Computed values

Crystal; Space group; Case; experiment; Functional; Atomic volume [Å³/atom]
Pt2Ag2AlAs; P4mm; under biaxial strain of -0.5% in the (100) plane; -; PBEsol; 16.8
Pb2ZrSnO6; P4mm; -; -; PBEsol; 14.1
SnSi2Ge3; I-4m2; +1.5% biaxial strain in the (001) plane; -; r2SCAN; 24.0
rock-salt TiN; Fm-3m; -; volume 9.51 Å³/atom (diffraction); r2SCAN; 9.5
SrBiO2I; Cmcm; -; volume 22.80 Å³/atom (diffraction); r2SCAN+D4; 23.0
rhombohedral elemental antimony; -; -; volume 29.99 Å³/atom (78 K, diffraction); PBEsol+D3(BJ); 28.2
orthorhombic perovskite cadmium hafnate; -; -; -; PBE; 12.6
LiH2N; P42/ncm; -; LiH2N (I-4): volume 8.15 Å³/atom (diffraction); PBE+D3(BJ); 7.0
KLiTe; P4/nmm; +1.5% biaxial strain in the (001) plane; unstrained KLiTe (P4/nmm): volume 30.12 Å³/atom (diffraction); PBEsol; 29.6
B1 indium mononitride; -; under biaxial strain of -1.5% in the (001) plane; unstrained InN (P63mc): volume 15.39 Å³/atom (diffraction); MS2; 12.3
WSbO5; Pnma; -; -; PET-MAD-S 1.6 (machine-learned potential); 16.6
ScGa2AlN4; P-42m; at 8 GPa; -; PBEsol; 11.4
LaLuO3; I4/mcm; -; -; SevenNet-0 (machine-learned potential); 14.6
Hf2TiTaSi4; Pmm2; -; -; r2SCAN; 16.3
Sr2HfCrO6; P4/mmm; -; -; PBEsol; 12.4
Ge2Bi2SeSTe3; Cm; P = 8 GPa; -; PBEsol; 24.9